Computed values

| compound | space group | system | measured | theory | remark | result |
|---|---|---|---|---|---|---|
| CaLa3Pt2 | Pmc21 | neutral La vacancy (site 1 of 3), 24-atom cell, from the pure elements | - | DFT-HSE06 | doubtful: it includes the strain energy of another functional's geometry | defect formation energy 1.52 eV |
| Li2BiSbTe4 | P2/m | - | - | DFT-r2SCAN | - | lattice constant a 7.538 Å; lattice constant b 4.365 Å; lattice constant c 7.557 Å |
| Ca5Mg4Al | P4/mmm | neutral vacancy on the Ca sublattice (site 1 of 3), 40-atom cell, chemical potentials of the pure elements | - | DFT-r2SCAN | doubtful | defect formation energy 1.36 eV |
| ordered Na0.75Li0.25TiIrSn | P-43m | - | - | SCAN+rVV10 | doubtful: it includes the strain energy of another functional's geometry | energy of mixing from LiTiIrSn and NaTiIrSn in the F-43m structure 6.521 meV/atom |
| MgSc4In3 | Pmma | Zr incorporated on the Sc sublattice (site 2 of 2), 1 out of 16 | - | r2SCAN+SOC | - | substitution energy 0.37 eV |
| YCo2AlC | Cmcm | - | - | DFT-HSE06 | doubtful: it includes the strain energy of another functional's geometry | energy of formation -0.18 eV/atom |
| CaCu2O3(100) surface | Pmmn | slab thickness = 8.1 Å | - | DFT-PBEsol | - | ionization energy 4.30 eV |
| B2 RhAl | - | - | - | PBEsol+DMFT | - | largest lasting moment of a d shell in the paramagnet 0.044 μB; largest instantaneous moment of a d shell 1.119 μB |
| LiBa2ReN4 | P21/m | Pb incorporated on the Ba sublattice (4-fold site), 1 out of 8 | - | DFT-HSE06 | - | calculated widest gap near the Fermi level 2.894 eV; calculated gap between filled and empty levels 2.894 eV |
| Ca3Mg2In2 | Immm | (010) surface, 10.0 Å film | - | DFT-HSE06 | - | density of states within about 0.2 eV of the Fermi level 0.649 states/eV per atom |
| Rh3Pt(100) surface | I4/mmm | slab thickness = 7.6 Å | - | DFT-r2SCAN | - | work function 5.27 eV |
| HfTi4NbN6 | P3m1 | neutral antisite Hf on the Ti sublattice (site 1 of 4), periodic cell with 48 atoms | - | rev-vdW-DF2 | - | density of states within about 0.4 eV of the Fermi level 0.420 states/eV per atom |
| Y3Pt2AgIn3(10-10) surface | P-62m | slab thickness = 6.7 Å | - | TM | - | work function 3.47 eV |
| CdGaAsS(11-20) surface | R3m | slab thickness = 12.1 Å | - | DFT (LDA) | - | electron affinity 4.43 eV |
| Pd3In | Pm-3m | Fe incorporated on the In sublattice, 1 out of 8 | - | DFT-PBEsol | - | density of states within about 0.4 eV of the Fermi level 0.761 states/eV per atom; spin polarisation near the Fermi level -0.94 %; net spin moment of the cell 4.309 μB; largest spin moment on one atom 3.346 μB |
| Ta4Pt | I4/m | - | - | EAM (force field) | - | lowest optical phonon at the zone centre (negative if imaginary) 93.97 cm⁻¹ |
| Ni2SeTe2 | P-1 | (010) surface, 10.6 Å film | - | BLYP | - | density of states within about 0.2 eV of the Fermi level 0.766 states/eV per atom |
| MgSc4AgZn2 | R-3m | (11-20) surface, 9.6 Å film | - | DFT-HSE06 | doubtful: it includes the strain energy of another functional's geometry | surface energy 1.33 J/m2 |
| Cu4Hg2PbGeS6Se2 | Cm | - | - | DFT-r2SCAN | - | volume 21.9 Å³/atom |
| FeCo11 | C2 | C incorporated on the Co sublattice (site 4 of 4), 1 out of 33 | - | DFT-PBEsol | doubtful | net spin moment of the cell 55.66 μB |
| Heusler TiPd2Al | - | - | - | DFT (LDA) | - | density of states within about 0.4 eV of the Fermi level 0.783 states/eV per atom |
| LaAu6Si2 | P4/mmm | Ga incorporated on the Si sublattice, 1 out of 8 | - | DFT-r2SCAN | - | density of states within about 0.4 eV of the Fermi level 0.334 states/eV per atom |
| Pd8AgZn2(100) surface | C2/m | slab thickness = 6.5 Å | - | DFT-HSE06 | doubtful: it includes the strain energy of another functional's geometry | surface energy 1.52 J/m2 |
| Hf5Ir3 | P63/mcm | Sc substituting for Hf (8-fold site), 1 in 20 | - | HSE12 | - | density of states within about 0.4 eV of the Fermi level 0.622 states/eV per atom |
| triclinic La2W2O9 | - | - | - | r2SCAN50 | - | calculated widest gap near the Fermi level 7.682 eV; calculated gap between filled and empty levels 7.682 eV |
| Ta7Rh6 | R-3m | (10-11) surface, 13.3 Å film | - | PET-MAD-S 1.6 (machine-learned potential) | - | surface energy 2.90 J/m2 |
| Mg5Zn4 | I4/mmm | Cd incorporated on the Zn sublattice, 1 out of 12 | - | DFT-r2SCAN | - | density of states within about 0.4 eV of the Fermi level 0.322 states/eV per atom |
| K2PbCr2O8 | R-3m | neutral native Pb interstitial, 26-atom cell, chemical potentials of the pure elements | - | DFT-PBEsol | - | defect formation energy 4.69 eV |
| enargite-type Cu3PSe4 | - | B incorporated on the Cu sublattice (site 1 of 2), 1 out of 12 | undoped Cu3PSe4 (Pmn21): band gap 1.35 eV (optical band gap) | HSEsol | - | calculated widest gap near the Fermi level 0.500 eV; calculated gap between filled and empty levels 0.500 eV |
| Li3Tl2Br5 | C2/m | neutral vacancy on the Br sublattice (site 1 of 3), 30-atom cell, chemical potentials of the pure elements | - | DFT-r2SCAN | - | defect formation energy 3.92 eV |
| V3S4(010) surface | C2/m | slab thickness = 6.4 Å | - | MACE-MPA-0 (machine-learned potential) | not the ground state; doubtful: this method may have relaxed the cell to another structure than the given one | surface energy 0.86 J/m2 |
| Sr2MnTeO6(100) surface | I4/m | slab thickness = 11.2 Å | - | r2SCAN+rVV10 | not the ground state | net moment 0.40 μB/atom |